Computed values

Formula, Symmetry, Theory, Remark, E_form [eV atom⁻¹], observed
In2Ni, No. 139, RPBE, doubtful: it includes the strain energy of another functional's geometry, 0.14, -
Sb3B5N8, No. 156, SevenNet-l3i5 (machine-learned potential), doubtful: it includes the strain energy of another functional's geometry, 0.18, -
Ga3P2As, No. 44, GGA-PBEsol, -, -0.37, -
hieratite (K2SiF6), -, GGA-PBEsol, -, -3.19, "formation enthalpy -2956 kJ/mol (298.15 K, National Bureau of Standards evaluated thermochemical data)"